DFT results

With r2SCAN+rVV10, we obtain for the Bi2Pb2Ba (1 0 1) surface (I4/mmm, no. 139) an ionization potential of 3.9 eV.
With r2SCAN, we obtain for GaZnCuTe3 (Cm, no. 8) a B_0 of 52 GPa.
With PBEsol, we obtain for La3SrTe4 (Cmmm, no. 65) (wavelength: 633, thickness: 10) a minimum plasma energy over polarizations of 3.68 eV, a ratio of the two largest principal plasma energies (smaller/larger) of 0.91, a reflectance R at λ = 633 nm of 19 %, a LSPR quality factor −ε′/ε″ (λ = 633 nm) of 0.00, a L* of 47 and an a* (redness/greenness) of 5.
Calculations on rhombohedral perovskite AlBiO3 with r2SCAN yield a ΔE_f of -2.3 eV atom⁻¹.
Calculations on the Ti2ZrN4 (0 1 1) surface (Cmcm, no. 63) with r2SCAN yield a surface energy per unit area of 1.9 J/m2.
Calculations on the (102) surface of Pd5GeSb (P4/mmm) with r2SCAN yield a surface energy per unit area of 1.3 J/m2.
Calculations on Zn3Sb2 (C2/m, no. 12) with r2SCAN yield a B_0 of 37 GPa.
With HSE06, we obtain for SnHg2SiAs4 (I-4, no. 82) a density of 6.71 g/cm^3 and an energy relative to the most stable decomposition products of 14 meV per atom.
With G0W0 with spin-orbit coupling, we obtain for Cd2HgMgSe4 (I-42m, no. 121) a calculated band-gap energy of 1.8 eV.
In experiments on AlMnCu2 (Fm-3m), the bulk modulus is 109.9 GPa (300 K, from the elastic constants measured by Michelutti et al.). Calculations on AlMnCu2 Heusler alloy (Fm-3m, no. 225) with r2SCAN, Reuss's bound at 300 K yield a r2SCAN Reuss-averaged bulk modulus at 300 K of 122.6 GPa.
Calculations on Ta2BaO6 (Pbam, no. 55) with HSE06 yield a high-frequency dielectric constant ε_∞ of 4.23, a frequency of the lowest Γ-point optical mode of 48 1/cm and a maximum zone-center phonon frequency with LO-TO splitting of 864 1/cm.
Experiment gives YPb3 (Pm-3m) a formation enthalpy of -112.1 kJ/mol (direct isoperibol calorimetry). Calculations on YPb3 (Pm-3m) with r2SCAN yield a ΔE_f of -0.4 eV atom⁻¹.
With r2SCAN, we obtain for the Co4Mn3Si (01-15) surface (R-3m, no. 166) a surface energy per unit area of 2.6 J/m2.
Calculations on Hf2K2S5 (C2/c, no. 15) with HSE06, with r2SCAN's spin-orbit correction yield a calculated absorber energy bandgap (E_g) in the photodiode of 3.05 eV.
With r2SCAN, we obtain for Ti8O13 (C2/m, no. 12) a density of 4.32 g/cm^3, an energy relative to the most stable decomposition products of 6 meV per atom, an energy of cohesion of 6.75 eV atom⁻¹ and a Fermi-level density of states of 0.26 per eV per atom.
With r2SCAN, we obtain for ordered Mg0.75Hg0.25S (Pmn21, no. 31) a shear modulus of 19 GPa and a Young's modulus of 52 GPa.
With Boltzmann equation in r2SCAN+U, with Ag's mass set to 63.5, we obtain for 2H-FeAgO2 (temperature: 300, mass of: Ag, mass: 63.5) (remark: without scattering by spins) an orientation-averaged phonon thermal conductivity at 300 K from the Boltzmann transport equation using r²SCAN+U and a modified mass for one element of 20.70 W/(m K), a lattice thermal conductivity along the most conductive direction at 300 K from the Boltzmann transport equation (r2SCAN+U, atomic mass of one element changed) of 25.91 W/(m K), a r2SCAN+U BTE phonon thermal conductivity κ_ph in the direction of poorest heat conduction at 300 K, with one element's atomic mass changed of 18.10 W/(m K), a max/min anisotropy of κ_lat at 300 K from the r2SCAN+U phonon BTE with mass substitution on one element of 1.43, an average κ_L without isotope scattering at 300 K (r2SCAN+U BTE, one element's mass changed) of 20.88 W/(m K) and a κ_lat(300 K) along the a axis from the BTE with r2SCAN+U force constants and mass substitution on one element of 18.10 W/(m K).
Calculations on Co7Fe3 (P4/mmm, no. 123) with r2SCAN, for the best-conducting or the mean polarisation (remark: above a zero of ε1 at 2.07 eV that is too damped to count) yield a lowest plasmon energy (best-conducting or mean polarization) of 15.71 eV.
Calculations on Ca3Ga4 (Immm) with r2SCAN with the coupling to phonons yield a Sommerfeld constant from r2SCAN with any spin-orbit coupling correction included of 12.43 mJ/(mol K²).
With r2SCAN, we obtain for PdRb2Te2 (Immm, no. 71) a mean atomic volume of 36 Å3/atom.
With r2SCAN+rVV10, we obtain for the (100) surface of Be2GeSiN4 (Pc) a surface energy per unit area of 2.6 J/m2.
With HSEsol, we obtain for MgNaPS4 (I-4, no. 82) a high-frequency dielectric constant ε_∞ of 3.50, a frequency of the lowest Γ-point optical mode of 44 1/cm and a maximum zone-center phonon frequency with LO-TO splitting of 612 1/cm.
With r2SCAN, we obtain for double perovskite TiMnLa2O6 a mean atomic volume of 13 Å3/atom.
With r2SCAN+rVV10, we obtain for Pb3As2 (R-3m, no. 166) a magnetic moment of 0.0 μB per atom.